Simulation summary

| Formula | Space group | System | experiment | Theory | Volume [Å³ per atom] |
|---|---|---|---|---|---|
| SrScAg₂Ga₂ | P3̄m1 | - | - | TPSS | 22.1 |
| C3H20N4S10 | Fmm2 | - | - | r2SCAN+D3(BJ) | 13.5 |
| A15 Nb₃Ge | - | - | volume = 17.25 Å³/atom (diffraction) | PET-OMat-S (machine-learned potential) | 17.3 |
| Ta₁₅Ru | Pm3̄m | at 10 GPa | - | PBEsol | 16.6 |
| orthorhombic CaTiO3 | Pnma | - | volume = 11.17 Å³/atom (diffraction) | rigid-ion Morse (force field) | 11.2 |
| Ag₂BiAsSe₄ | Imma | at 3 GPa | - | SevenNet-l3i5 (machine-learned potential) | 22.6 |
| MoO3-II | P21/m | -1% biaxial strain in the (001) plane | unstrained MoO3 (Pnma): volume = 12.69 Å³/atom (diffraction) | r2SCAN+rVV10 | 12.2 |
| TaW₄MoC₆ | P3m1 | - | - | PBEsol | 12.6 |
| Ti5Cu6Al | Immm | - | - | MACE-MPA-0 (machine-learned potential) | 14.3 |
| ZrIr₆Al | P4/mmm | - | - | r2SCAN+SOC | 14.8 |
| Li₂TeCl₆ | P3̄1c | - | - | r2SCAN+D3(BJ) | 22.8 |
| Fe₃CoPd₂ | C2/m | - | - | PBEsol | 12.4 |
| AgAl₃Bi₂Se₂ | P4̄m2 | at 2 GPa | - | PBEsol | 26.9 |
| CIN | Pmmn | - | - | LDA | 24.6 |
| Gd2S3-type Y₂O₃ | Pnma | at 2.5 GPa | Y2O3 (Ia-3) at ambient pressure: volume = 15.07 Å³/atom (298 K, diffraction) | r2SCAN | 12.6 |
| CrFe₅Pd₂ | I4/mmm | - | - | PET-OMat-S (machine-learned potential) | 12.7 |
| fluorite-type SiO₂ | - | - | SiO2 (P3121): volume = 12.56 Å³/atom (diffraction) | PBEsol | 7.8 |
| Mg4Pt2PdAg | R-3m | - | - | PBEsol | 15.9 |
| Ti₄ZrC₄ | I4/m | - | - | PBEsol | 11.7 |
| InGa₄As₄Sb | Cm | - | - | PBEsol | 24.9 |
| GaAl3As4 | R3m | - | - | PBEsol | 22.9 |
| Li₉NO₃ | Pm3̄m | - | - | MACE-MPA-0+D3(BJ) (machine-learned potential) | 8.0 |
| BaAgTeF | P4/nmm | - | - | PBEsol | 23.8 |
| Ti₂AuNiCu₂In₂ | P4̄m2 | - | - | PBEsol | 15.2 |
| BClBrI | P21/m | -1% biaxial strain in the (010) plane | - | r2SCAN+D3(BJ) | 32.2 |
| Fe₃Ni₅ | P4/mmm | at 9 GPa | - | r2SCAN | 10.5 |
| Fe2PdNi5 | Pmmm | - | - | EAM (force field) | 11.7 |
| In₂GaP₂As | Immm | at 5 GPa | - | r2SCAN | 19.1 |
| HfTe | P4/nmm | +3.6% biaxial strain in the (001) plane | - | r2SCAN+D3(BJ) | 25.3 |
| Co₂Cu₃Ni₃ | Pm | - | - | PBEsol | 10.7 |
| MgCdTe₂ | Amm2 | +2% uniaxial strain along [010] | - | SOGGA | 33.4 |
| W₈Pt | I4/mmm | - | - | PBEsol | 15.7 |